Computed values

Task: estimate the DFT-PBE result for Fe2PtNi5 (Pmmm, no. 47) (biaxial ε_∥ = -2%, (001) plane).
Answer: lattice constant a 3.549 Å, lattice constant b 3.550 Å, lattice constant c 7.362 Å, density 10.74 g/cm³, mean distance to the nearest neighbour 2.505 Å and shortest distance from Ni to its first shell of neighbours 2.500 Å

Q: What does PBE+U give for Na2FeO2F (P-3m1)?
A: The lattice constant a is 3.101 Å and the lattice constant c is 16.42 Å.

Task: estimate the DFT-PBE result for Pb2TiRuO6 (Pmm2) (-1.6% biaxial strain in the (001) plane).
Answer: lattice constant a 3.892 Å, lattice constant b 7.892 Å, lattice constant c 4.068 Å, density 8.762 g/cm³, mean distance to the nearest neighbour 2.059 Å and shortest distance from Pb to its first shell of neighbours 2.576 Å

Q: What does DFT-PBE give for SiGe5N8 (Pm, no. 6) (biaxial ε_∥ = +2%, (001) plane)?
A: The lattice constant a is 8.229 Å, the lattice constant b is 3.153 Å, the lattice constant c is 8.024 Å, the density is 4.673 g/cm³, the mean distance to the nearest neighbour is 1.840 Å and the shortest distance from Ge to its first shell of neighbours is 1.852 Å.

Task: estimate the DFT-PBE result for CdZnTe2 (R3m, no. 160) (under an applied pressure of 2 GPa).
Answer: lattice constant a 4.445 Å, lattice constant c 21.97 Å, density 5.739 g/cm³, mean distance to the nearest neighbour 2.686 Å, shortest distance from Zn to its first shell of neighbours 2.636 Å and longest distance from Zn to its first shell of neighbours 2.687 Å

Task: estimate the DFT-PBE result for TaNbO5 (C2/m).
Answer: lattice constant a 7.724 Å, lattice constant b 7.770 Å, lattice constant c 6.847 Å, density 5.953 g/cm³, mean distance to the nearest neighbour 1.941 Å and β of the conventional cell 106.1 °

Task: estimate the DFT-PBE result for a sheet of TaWSe4 (+1.2% uniaxial strain along a shortest lattice vector).
Answer: lattice constant a 3.444 Å, lattice constant b 5.881 Å, mean distance to the nearest neighbour 2.567 Å, height between the outermost atoms 3.382 Å, shortest distance from Ta to its first shell of neighbours 2.593 Å and longest distance from Ta to its first shell of neighbours 2.610 Å

Task: estimate the DFT-PBEsol result for HfGeO4 (Cmmm) (-0.8% biaxial strain in the (010) plane).
Answer: lattice constant a 6.447 Å, lattice constant b 6.638 Å, lattice constant c 3.019 Å, density 8.100 g/cm³, mean distance to the nearest neighbour 1.922 Å and shortest distance from Ge to its first shell of neighbours 1.871 Å

Q: What does rev-vdW-DF2 give for W3MoS5Se3 (Pm, no. 6) (under an applied pressure of 4 GPa)?
A: The lattice constant a is 5.506 Å, the lattice constant b is 3.183 Å, the lattice constant c is 12.18 Å, the density is 8.130 g/cm³, the mean distance to the nearest neighbour is 2.433 Å and the shortest distance from W to its first shell of neighbours is 2.395 Å.

Task: estimate the DFT-r2SCAN result for Sc5InN6 (Cmmm, no. 65).
Answer: lattice constant a 4.537 Å, lattice constant b 13.63 Å, lattice constant c 4.536 Å, density 5.017 g/cm³, mean distance to the nearest neighbour 2.241 Å and shortest distance from In to its first shell of neighbours 2.268 Å

Q: What does DFT-PBE give for NiAs-type TiTe (P63/mmc, no. 194)?
A: The lattice constant a is 3.672 Å, the lattice constant c is 7.275 Å, the density is 6.858 g/cm³, the mean distance to the nearest neighbour is 2.794 Å and the shortest distance from Ti to another atom is 2.794 Å.
As measured, it has a = 3.83, c = 6.39 Å (NiAs type (B8)).

Q: What does DFT-PBE give for Ti6Mn2BC4 (R-3m)?
A: The lattice constant a is 6.084 Å and the lattice constant c is 14.76 Å.

Task: estimate the DFT-PBE result for HfTi3Ge2Si6 (P2, no. 3).
Answer: lattice constant a 4.931 Å, lattice constant b 8.468 Å, lattice constant c 5.024 Å, density 5.774 g/cm³, mean distance to the nearest neighbour 2.598 Å and β of the conventional cell 119.3 °

Q: What does DFT-PBEsol give for Bi2CuSn (C2/m, no. 12) (under an applied pressure of 0.5 GPa)?
A: The lattice constant a is 5.673 Å, the lattice constant b is 4.038 Å, the lattice constant c is 8.994 Å, the density is 10.06 g/cm³ and the mean distance to the nearest neighbour is 2.887 Å.

Task: estimate the PBE+U result for KMnSi2O6 (C2/c, no. 15).
Answer: lattice constant a 10.05 Å, lattice constant b 9.302 Å, lattice constant c 5.367 Å and β of the conventional cell 106.3 °

Q: What does DFT-PBEsol give for a 2D sheet of GeBiSbTe4 (uniaxial strain of +1.5% parallel to the shortest primitive vector)?
A: The lattice constant a is 4.291 Å, the lattice constant b is 7.302 Å, the mean distance to the nearest neighbour is 2.953 Å, the height between the outermost atoms is 10.99 Å, the shortest distance from Te to its first shell of neighbours is 2.794 Å and the longest distance from Te to its first shell of neighbours is 3.226 Å.

Q: What does DFT-PBE give for Nb2GaC MAX phase?
A: The lattice constant a is 3.144 Å, the lattice constant c is 13.59 Å, the density is 7.639 g/cm³ and the mean distance to the nearest neighbour is 2.347 Å.
In the lab, it shows a = 3.13 Å (H phase (Cr2AlC type)) and a density of 7.73 g/cm³ (theoretical density from lattice parameters).

Task: estimate the DFT-PBE result for RuFe2Pd (P4/mmm, no. 123) (biaxial ε_∥ = -2.4%, (001) plane) (remark: doubtful).
Answer: lattice constant a 2.976 Å, lattice constant c 6.088 Å, density 9.832 g/cm³, mean distance to the nearest neighbour 2.579 Å, shortest distance from Fe to its first shell of neighbours 2.561 Å and longest distance from Fe to its first shell of neighbours 3.169 Å

Q: What does DFT-PBE give for TaNbRu2 (P4/mmm, no. 123) (biaxial ε_∥ = -2.4%, (001) plane)?
A: The lattice constant a is 2.991 Å, the lattice constant c is 7.057 Å, the density is 12.52 g/cm³, the mean distance to the nearest neighbour is 2.716 Å, the shortest distance from Nb to its first shell of neighbours is 2.835 Å and the longest distance from Nb to its first shell of neighbours is 2.991 Å.

Task: estimate the DFT-PBE result for Fe (I4/mmm, no. 139) (+2.4% strain applied along the [001] axis).
Answer: lattice constant a 2.411 Å, lattice constant c 3.771 Å, density 8.457 g/cm³, mean distance to the nearest neighbour 2.411 Å, shortest distance from Fe to its first shell of neighbours 2.411 Å and longest distance from Fe to its first shell of neighbours 2.542 Å
Experimentally, unstrained Fe (Im-3m) has a density of 7.86 g/cm³ (pure).

Q: What does DFT-PBEsol give for GeScSbSe4 (I-4m2) (-2.4% uniaxial strain along [001])?
A: The lattice constant a is 5.563 Å, the lattice constant c is 10.68 Å, the density is 5.579 g/cm³, the mean distance to the nearest neighbour is 2.700 Å, the shortest distance from Ge to its first shell of neighbours is 2.734 Å and the longest distance from Ge to its first shell of neighbours is 2.784 Å.

Q: What does DFT-PBE give for Mo2RuCoSi2 (Pmmm, no. 47) (biaxial ε_∥ = +1.2%, (001) plane)?
A: The lattice constant a is 3.888 Å, the lattice constant b is 4.170 Å, the lattice constant c is 5.786 Å, the density is 7.223 g/cm³, the mean distance to the nearest neighbour is 2.437 Å and the shortest distance from Si to its first shell of neighbours is 2.395 Å.

Task: estimate the DFT-PBE result for Ba2ZrRuO6 (Fm-3m, no. 225).
Answer: lattice constant a 8.263 Å, density 6.628 g/cm³, mean distance to the nearest neighbour 2.211 Å, shortest distance from Ru to its first shell of neighbours 2.023 Å and longest distance from Ru to its first shell of neighbours 2.023 Å

Task: estimate the DFT-PBE result for K2VPO6 (Fm-3m) (at 9 GPa).
Answer: lattice constant a 7.305 Å, density 4.363 g/cm³, mean distance to the nearest neighbour 1.924 Å and mean distance from the P site to its 6 nearest neighbours 1.736 Å

Q: What does DFT-PBE give for rhombohedral Ni3C?
A: The lattice constant a is 4.598 Å, the lattice constant c is 12.99 Å, the density is 7.879 g/cm³ and the mean distance to the nearest neighbour is 1.884 Å.
As measured, it has a = 4.583, c = 12.99 Å (trigonal). As measured, Ni3C (trigonal, R-3c) has a density of 7.957 g/cm³.

Q: What does DFT-PBEsol give for Hf4AgCu (C2/m, no. 12) (-2% strain applied along the [001] axis)?
A: The lattice constant a is 11.88 Å, the lattice constant b is 3.168 Å, the lattice constant c is 6.224 Å, the density is 13.00 g/cm³, the mean distance to the nearest neighbour is 2.867 Å and the shortest distance from Cu to its first shell of neighbours is 2.849 Å.

Q: What does DFT-PBEsol give for K2AgVSe4 (Fddd, no. 70)?
A: The lattice constant a is 5.876 Å, the lattice constant b is 13.18 Å, the lattice constant c is 22.89 Å, the density is 4.142 g/cm³, the mean distance to the nearest neighbour is 2.593 Å and the shortest distance from V to its first shell of neighbours is 2.303 Å.
In the lab, K2AgVSe4 (Fddd) shows a = 5.972, b = 13.302, c = 23.099 Å (diffraction, on the paper's own axes).

Q: What does DFT (LDA) give for Li2NbOsO6 (R3, no. 146) (biaxial ε_∥ = +1.2%, (0001) plane)?
A: The lattice constant a is 5.127 Å, the lattice constant c is 13.35 Å, the density is 6.441 g/cm³, the mean distance to the nearest neighbour is 1.942 Å, the shortest distance from Li to its first shell of neighbours is 2.020 Å and the longest distance from Li to its first shell of neighbours is 2.038 Å.

Task: estimate the DFT-PBEsol result for Cs2NaScI6 (Fm-3m).
Answer: lattice constant a 11.85 Å, density 4.369 g/cm³ and mean distance to the nearest neighbour 3.142 Å
As measured, it has a = 11.917 Å (single crystal, 298 K, single-crystal X-ray diffraction).

Q: What does DFT-PBE give for Ni8Zn5B4 (Cmmm, no. 65)?
A: The lattice constant a is 8.261 Å, the lattice constant b is 15.58 Å and the lattice constant c is 2.742 Å.

Q: What does DFT-PBEsol give for ZrNb2MoN4 (P2/m, no. 10) (-1.6% strain applied along the [010] axis)?
A: The lattice constant a is 5.092 Å, the lattice constant b is 2.883 Å, the lattice constant c is 5.809 Å, the density is 8.354 g/cm³, the mean distance to the nearest neighbour is 2.194 Å and the shortest distance from N to its first shell of neighbours is 2.163 Å.

Task: estimate the DFT-PBEsol result for PdZnP4 (Pc, no. 7).
Answer: lattice constant a 5.939 Å, lattice constant b 4.843 Å, lattice constant c 7.563 Å, density 4.903 g/cm³, mean distance to the nearest neighbour 2.251 Å and β of the conventional cell 113.0 °